Calculated properties

Fe4CoNi3 (I4/mmm), uniaxial [001] strain of +3%, laterally clamped | DFT-PBEsol | electronic density of states near the Fermi level (within about 0.2 eV): 0.877 states/eV per atom | spin polarization P close to the Fermi level: -41.43 % | largest on-site spin moment: 2.534 μB | E_strain: 8.186 meV/atom | uniaxial normal stress (compression negative): 8.121 GPa
PbSnGeTe4, sheet | PW91 | electronic density of states near the Fermi level (within about 0.2 eV): 0.520 states/eV per atom
Ga2B2N3P (P3m1) | DFT (LDA) | electronic density of states near the Fermi level (within about 0.2 eV): 0.220 states/eV per atom
C11b WSi2 | DFT (LDA) | electronic density of states near the Fermi level (within about 0.2 eV): 0.083 states/eV per atom
L21 NbRu2Al | DFT-PBEsol | electronic density of states near the Fermi level (within about 0.2 eV): 0.080 states/eV per atom | Voigt–Reuss–Hill shear modulus: 126.1 GPa | isotropic Young's modulus in the Voigt–Reuss–Hill (VRH) scheme: 323.9 GPa | elastic stiffness constant C11: 431.3 GPa | elastic stiffness constant C12: 160.2 GPa | elastic stiffness constant C44: 120.1 GPa
KNaVF6 (F-43m), -1% equibiaxial strain in (001) | DFT-PBEsol | electronic density of states near the Fermi level (within about 0.2 eV): 0.815 states/eV per atom | spin polarization P close to the Fermi level: 100 % | largest on-site spin moment: 0.944 μB | E_strain: 0.993 meV/atom | direction-averaged in-plane stress σip (positive for tension): -0.959 GPa
PbSi2 (P3m1) | PW91 | electronic density of states near the Fermi level (within about 0.2 eV): 0.102 states/eV per atom
L21 MnPd2Sb, uniaxial strain ∥ [001]: +0.8% | r2SCAN+rVV10 | electronic density of states near the Fermi level (within about 0.2 eV): 0.333 states/eV per atom | average band velocity magnitude at EF: 6.594 10⁵ m/s | spin polarization P close to the Fermi level: -6.19 % | largest on-site spin moment: 4.181 μB [measured: unstrained MnPd2Sb (Fm-3m): ordered moment 4.4 μB (for Mn, magnetic and neutron diffraction study)]
BaTaO3 (Pm-3m) | DFT-PBEsol | electronic density of states near the Fermi level (within about 0.2 eV): 0.229 states/eV per atom
NbNiAl2 (Fm-3m) | DFT (LDA) | electronic density of states near the Fermi level (within about 0.2 eV): 0.924 states/eV per atom | average band velocity magnitude at EF: 2.760 10⁵ m/s
1T-FeCl2, cell parameters taken from FeBr2 | r2SCAN+rVV10 | electronic density of states near the Fermi level (within about 0.2 eV): 0.962 states/eV per atom | average band velocity magnitude at EF: 1.247 10⁵ m/s | spin polarization P close to the Fermi level: -100 % | largest on-site spin moment: 3.634 μB [measured: unstrained FeCl2 (hexagonal, R-3m): ordered moment 4.4 μB (for Fe, neutron diffraction)]
Sn5C4Ge (R3m), at 15 GPa | DFT (LDA) | electronic density of states near the Fermi level (within about 0.2 eV): 0.133 states/eV per atom